First-principles data

MoNbS2Se2 (P3m1, #156), using the MoReS2Se2 cell parameters
functional: PBE+D3(BJ)
electronic density of states near the Fermi level (within about 0.2 eV): 0.483 states/eV per atom

Ni3Pd (Fm-3m, #225)
functional: SCAN
electronic density of states near the Fermi level (within about 0.2 eV): 0.926 states/eV per atom
Fermi-surface average of v_F: 3.899 10⁵ m/s
spin polarization ratio near the Fermi energy: -69.76 %
largest single-site spin moment (m_max): 0.787 Bohr magnetons

TaNbW2C2N2 (Pmm2)
functional: LDA
electronic density of states near the Fermi level (within about 0.2 eV): 0.146 states/eV per atom

C3GePb4 (Amm2, #38), ε = +2% along [001], all other strain components zero
functional: PBEsol
electronic density of states near the Fermi level (within about 0.2 eV): 0.202 states/eV per atom
strain energy: 2.604 meV atom⁻¹
σ (uniaxial, tension positive): 2.015 GPa

AlGa (P4/mmm, #123), P = 2 GPa
functional: PBE
electronic density of states near the Fermi level (within about 0.2 eV): 0.379 states/eV per atom
Fermi-surface average of v_F: 14.81 10⁵ m/s

AsCa2O6V (I4/m, #87)
functional: LDA
electronic density of states near the Fermi level (within about 0.2 eV): 0.440 states/eV per atom
spin polarization ratio near the Fermi energy: 91.13 %
largest single-site spin moment (m_max): 1.848 Bohr magnetons

LaCrGe3 (P63/mmc), +3% biaxial strain in the (10-10) plane
functional: PBEsol
electronic density of states near the Fermi level (within about 0.2 eV): 0.426 states/eV per atom
spin polarization ratio near the Fermi energy: -41.79 %
largest single-site spin moment (m_max): 1.454 Bohr magnetons
strain energy: 20.61 meV atom⁻¹
mean biaxial stress (tension positive): 5.757 GPa
observed: unstrained LaCrGe3 (hexagonal perovskite, P63/mmc): ordered moment 1.4 μB (for Cr, 5 K, neutron powder diffraction)

AgAuBi2Cd2 (R3m, #160), -0.5% (0001) biaxial strain
functional: WC
electronic density of states near the Fermi level (within about 0.2 eV): 0.360 states/eV per atom

HfIr2Si4Ti (Pm, #6), uniaxial strain ε = -3% along [010]
functional: r2SCAN
electronic density of states near the Fermi level (within about 0.2 eV): 0.501 states/eV per atom
strain energy: 6.242 meV atom⁻¹
σ (uniaxial, tension positive): -4.380 GPa

LaYTi2O6 (P4/mmm), on the lattice of LaYAl2O6
functional: PBEsol
electronic density of states near the Fermi level (within about 0.2 eV): 0.325 states/eV per atom

CGePbSi (R3m, #160), P = 4 GPa
functional: PBEsol
electronic density of states near the Fermi level (within about 0.2 eV): 0.348 states/eV per atom
Fermi-surface average of v_F: 9.708 10⁵ m/s

VMo2Si6 (Fmmm)
functional: PBE
electronic density of states near the Fermi level (within about 0.2 eV): 0.353 states/eV per atom

Al2IrPt (P4/mmm, #123), +2% (001) biaxial strain
functional: WC
electronic density of states near the Fermi level (within about 0.2 eV): 0.276 states/eV per atom
Fermi-surface average of v_F: 7.445 10⁵ m/s

hcp Ni (P63/mmc), -0.8% uniaxial strain along [1-100]
functional: LDA
electronic density of states near the Fermi level (within about 0.2 eV): 1.958 states/eV per atom
spin polarization ratio near the Fermi energy: -83.02 %
largest single-site spin moment (m_max): 0.676 Bohr magnetons
strain energy: 0.572 meV atom⁻¹
σ (uniaxial, tension positive): -2.485 GPa
observed: unstrained Ni (Fm-3m): ordered moment 0.6 μB (for Ni, reduced to saturation at 0 K)

B2CdCo (Amm2, #38), P = 7.5 GPa
functional: PBEsol
electronic density of states near the Fermi level (within about 0.2 eV): 0.507 states/eV per atom
Fermi-surface average of v_F: 3.073 10⁵ m/s

2H-S2Ta, P = 1.5 GPa
functional: optB88-vdW
electronic density of states near the Fermi level (within about 0.2 eV): 0.766 states/eV per atom

white tin (Sn), uniaxial strain ε = -1.6% along [110]
functional: PBEsol
electronic density of states near the Fermi level (within about 0.2 eV): 0.466 states/eV per atom
Fermi-surface average of v_F: 13.00 10⁵ m/s
strain energy: 1.581 meV atom⁻¹
σ (uniaxial, tension positive): -1.176 GPa

As2GaIn (R-3m, #166)
functional: PW91+SOC
electronic density of states near the Fermi level (within about 0.2 eV): 0.561 states/eV per atom
Fermi-surface average of v_F: 7.381 10⁵ m/s

BiTe (R-3m, #166), +2.25% (0001) biaxial strain
functional: PBEsol
electronic density of states near the Fermi level (within about 0.2 eV): 0.604 states/eV per atom
mean biaxial stress (tension positive): 1.341 GPa

NaGdGa6 (P4/mmm), -4.5% biaxial strain in the (110) plane, other dimensions held
functional: PW91
electronic density of states near the Fermi level (within about 0.2 eV): 0.448 states/eV per atom
spin polarization ratio near the Fermi energy: -9.12 %
largest single-site spin moment (m_max): 6.968 Bohr magnetons

Hf2Se3Te3Ti, nanosheet, under an in-plane biaxial strain of +1.5%
functional: PBE
remark: doubtful
electronic density of states near the Fermi level (within about 0.2 eV): 0.221 states/eV per atom

PdPtS2Te2 (Pm, #6), -0.8% (001) biaxial strain
functional: optB88-vdW
electronic density of states near the Fermi level (within about 0.2 eV): 0.244 states/eV per atom
strain energy: 0.349 meV atom⁻¹
mean biaxial stress (tension positive): 0.178 GPa

C15 Cu2Mg, -2.25% (111) biaxial strain
functional: PBE
electronic density of states near the Fermi level (within about 0.2 eV): 0.404 states/eV per atom

AgIn4 (I4/mmm, #139), using the CuIn4 cell parameters
functional: PBEsol
electronic density of states near the Fermi level (within about 0.2 eV): 0.407 states/eV per atom

GeSnV2 (R3m, #160)
functional: PBEsol
electronic density of states near the Fermi level (within about 0.2 eV): 0.916 states/eV per atom
Fermi-surface average of v_F: 2.966 10⁵ m/s

CaLaSn6 (P4/mmm), +1% biaxial strain in the (110) plane
functional: PBEsol
electronic density of states near the Fermi level (within about 0.2 eV): 0.480 states/eV per atom
strain energy: 1.933 meV atom⁻¹
mean biaxial stress (tension positive): 1.114 GPa

CuIr (P-6m2, #187), using the CoCu cell parameters
functional: r2SCAN
electronic density of states near the Fermi level (within about 0.2 eV): 0.821 states/eV per atom
Fermi-surface average of v_F: 4.327 10⁵ m/s

Fe3Co5 (Pmm2), +1.5% uniaxial strain along [001]
functional: PBE
electronic density of states near the Fermi level (within about 0.2 eV): 0.868 states/eV per atom
spin polarization ratio near the Fermi energy: -64.44 %
largest single-site spin moment (m_max): 2.759 Bohr magnetons
strain energy: 2.106 meV atom⁻¹
σ (uniaxial, tension positive): 4.060 GPa

TiW (Pm-3m, #221)
functional: RPBE
electronic density of states near the Fermi level (within about 0.2 eV): 1.725 states/eV per atom
Fermi-surface average of v_F: 4.333 10⁵ m/s

Co3Pb2 (R-3m, #166)
functional: LDA (VWN)
electronic density of states near the Fermi level (within about 0.2 eV): 1.468 states/eV per atom
spin polarization ratio near the Fermi energy: -56.93 %
largest single-site spin moment (m_max): 1.177 Bohr magnetons

AuPdSb4Sn4 (C222, #21), uniaxial strain ε = -1.2% along [010]
functional: PBE
remark: doubtful
electronic density of states near the Fermi level (within about 0.2 eV): 0.485 states/eV per atom

HfB2 (P6/mmm), on the lattice of NbB2
functional: WC
electronic density of states near the Fermi level (within about 0.2 eV): 0.098 states/eV per atom